1. Sc$_{5}$Ga$_{3}$ (P6$_{3}$/mcm): r2SCAN+D4 average volume per atom 20.8 A^3/atom
2. triclinic CuWO$_{4}$: r2SCAN, at 300 K with vibrations average volume per atom 11.2 A^3/atom; vs experiment: volume 11.02 Å³/atom (diffraction)